Crystal, Symmetry, System, Theory, Result, measured
Ir4BSi, C2/m, -, MACE-MPA-0 (machine-learned potential), bulk modulus 244 GPa, -
Y4InGaN2, P-6m2, -, r2SCAN meta-GGA, volume 20.5 Å³ per atom, -
KScTe2, R-3m, on the lattice of RbScTe2, PET-OMat-S (machine-learned potential), elastic constant C44 13.08 GPa; Poisson's ratio (Hill average) 0.226; longitudinal speed of sound in a polycrystal 3.291 km/s; transverse speed of sound in a polycrystal 1.958 km/s; elastic Debye temperature 197.7 K, -
half-Heusler ScAuSn, -, -, OFR2, energy of formation -0.83 eV per atom, -
AuZn5 intermetallic, #38, -, r2SCAN meta-GGA, density of states within about 0.2 eV of the Fermi level 0.167 states/eV per atom; energy relative to the Cmmm structure -17.39 meV/atom, -
Sr2YO3 (strontium yttrium oxide), #164, P-3m1 atomic arrangement with 33% mixed pairs, DFT (PBEsol), volume 15.4 Å³ per atom, -
ordered Ta0.5Nb0.5Ru2, #164, cell parameters taken from TaNbCo4, DFT (PBEsol), computed band gap 0.00 eV, -
SrIn2O4 (strontium indium oxide), #166, -, M08-HX, computed smallest direct gap 4.915 eV, "SrIn2O4 (orthorhombic, Pnma): band gap = 3.67 eV (powder, diffuse reflectance)"